[GGA-PBEsol] rhombohedral MgZn2S3 in R3m, No. 160: volume per atom = 20.3 Å³/atom
[MACE-MPA-0+D3(BJ) (machine-learned potential)] As4S3Se3 in Cm: isotropic shear modulus μ (Hill approximation) = 11.04 GPa, Young's modulus (Voigt–Reuss–Hill average) = 28.74 GPa, νH = 0.301
[PET-OMAD-S+D3(BJ) (machine-learned potential)] monoclinic BiSbSe3 in C2/m, No. 12, freestanding sheet, 1 ML: cleavage energy = 0.68 J/m²
[HSE] trigonal GaAl2Sb3 in P3m1, No. 156, (11-20) surface, 6.5 Å slab: ionisation energy = 5.15 eV
[r²SCAN] HfTiO4 in P21212, neutral Hf vacancy, 24-atom cell: cell spin magnetic moment = 4 Bohr magnetons, maximum site-projected spin moment = 0.665 Bohr magnetons
[GGA-PBE] orthorhombic W2MoSi6 in Fmmm, No. 69, (110) surface, 7.8 Å slab: density of states N(E) averaged over approximately EF ± 0.2 eV = 0.427 states/eV per atom
[r²SCAN] monoclinic Nb2Cr2CN in P21/m, No. 11, (010) surface, 9.1 Å slab: workfunction = 3.92 eV
[GGA-PBE] orthorhombic AlP in Imm2, No. 44, +0.8% biaxial strain in the (110) plane: unit-cell parameter a = 3.875 angstrom, unit-cell parameter b = 3.924 angstrom, length of lattice vector c = 5.550 angstrom
[r²SCAN] orthorhombic ordered Ge0.5Si0.5O2 in Cmmm, No. 65, nitrogen atom occupying an oxygen lattice site (N_O) (next to 2 Ge and 1 Si), 1 in every 16 substituted: energy of substitution = 4.42 eV
[LDA] tetragonal BaNi2P2 in I4/mmm, No. 139, (101) surface, 11.3 Å slab (remark: doubtful: it includes the strain energy of another functional's geometry): surface energy γ = 1.03 J/m²
[HSE06@PBE] defect chalcopyrite HgGa2Se4 in I-4, No. 82, sulfur atom occupying a selenium lattice site (S_Se), 1 in every 20 substituted: calculated largest eigenvalue gap in the neighborhood of the Fermi level = 1.804 eV, calculated HOMO-LUMO energy gap ΔEHL = 1.804 eV [experimental value: undoped HgGa2Se4 (I-4): band gap = 1.8 eV (powder, 295 K, diffuse reflectance)]
[GGA-PBEsol] Bi2Se3, antimony atom occupying a selenium lattice site (Sb_Se) (3-fold site) in a sheet, 4.76% Sb doping (remark: doubtful): cell spin magnetic moment = 0.481 Bohr magnetons, maximum site-projected spin moment = 0.048 Bohr magnetons
[GGA-PBEsol] trigonal PtCu2 in P-3m1, No. 164, (11-20) surface, 5.4 Å slab: workfunction = 4.78 eV
[PET-OMat-S+D3(BJ) (machine-learned potential)] orthorhombic ordered W0.5Mo0.5Se1.5Te0.5 in Pmn21, No. 31: incompressibility = 57 GPa
[MACE-MPA-0 (machine-learned potential)] tetragonal CuSnO2 in P4mm, No. 99 (remark: doubtful: it includes the strain energy of another functional's geometry): heat of formation = -0.94 eV/atom
[GGA-PBEsol] InGaZnO4 in R3m, (11-20) surface, 6.6 Å film: mean nearest-neighbour distance = 1.938 angstrom, vertical distance between the film's topmost and bottommost nuclei = 5.233 angstrom, minimum interatomic distance = 1.850 angstrom
[optB86b-vdW] monoclinic Ti3Cr2N5 in C2/m, No. 12 (remark: doubtful: the k-mesh, or the interpolation on it, may be too coarse): density of states N(E) averaged over approximately EF ± 0.4 eV = 0.427 states/eV per atom
[GGA-PBE] hexagonal CsMgCl3, (11-20) surface, 14.9 Å slab: ionisation energy = 6.78 eV
[PW91] orthorhombic LiTaO3 in Cmcm, No. 63, (010) surface, 15.0 Å slab (remark: doubtful: it includes the strain energy of another functional's geometry): surface energy γ = 3.03 J/m²
[GGA-PBE] ZrTi2N3 in P-3m1: unit-cell parameter a = 3.094 angstrom, length of lattice vector c = 7.566 angstrom
[r²SCAN] rhombohedral ordered Hf0.5Zr0.5Se2 in R-3m, No. 166, (11-20) surface, 4.9 Å slab: mean nearest-neighbour distance = 2.617 angstrom, vertical distance between the film's topmost and bottommost nuclei = 2.955 angstrom, minimum interatomic distance = 2.610 angstrom
[GGA-PBEsol] anhydrite (CaSO4), (100) surface, 3.5 Å slab: ionisation energy = 7.15 eV
[PW91] tetragonal CoFe3 in P4/mmm, No. 123, (110) surface, 5.9 Å slab: workfunction = 4.60 eV
[GGA-PBE] matlockite (PbFCl) in P4/nmm, No. 129, neutral interstitial hydrogen atom (H_i), 24 atoms/cell: maximum displacement of a host atom from its unrelaxed position = 0.490 angstrom
[GGA-PBEsol] CsCl-type YCu: heat of formation = -0.22 eV/atom [experimental value: formation enthalpy = -39 kJ/mol]
[MACE-MPA-0+D3(BJ) (machine-learned potential)] β-NaFeO2-type MgSiN2, lithium atom occupying a magnesium lattice site (Li_Mg), 1 in every 8 substituted: energy of substitution = 1.38 eV
[GGA-PBE] orthorhombic WGeSi in Cmcm, No. 63 (remark: doubtful: it includes the strain energy of another functional's geometry): heat of formation = -0.10 eV/atom
[SevenNet-l3i5 (machine-learned potential)] rhombohedral ordered Ga0.5Al0.5ScO3 in R3, No. 146: isotropic shear modulus μ (Hill approximation) = 80.05 GPa, Young's modulus (Voigt–Reuss–Hill average) = 208.6 GPa, C11 = 325.8 GPa, C12 = 159.9 GPa, C13 = 102.1 GPa, C33 = 242.7 GPa
[GGA-PBEsol] tetragonal Ti2RuAl in P4/mmm, No. 123, (110) surface, 4.4 Å slab: density of states N(E) averaged over approximately EF ± 0.2 eV = 1.448 states/eV per atom
[PBE+D3(BJ)] monoclinic ordered Mg0.5Zn0.5Br2 in C2/m, No. 12: volume per atom = 25.8 Å³/atom
[PBE+rVV10L] tetragonal Li4RhH4 in I4/m, No. 87, (001) surface, 8.1 Å slab: workfunction = 3.17 eV
[RPBE] NiAs-type CrTe in P63/mmc, (11-20) surface, 8.2 Å film (remark: doubtful: it includes the strain energy of another functional's geometry): surface energy γ = 0.30 J/m²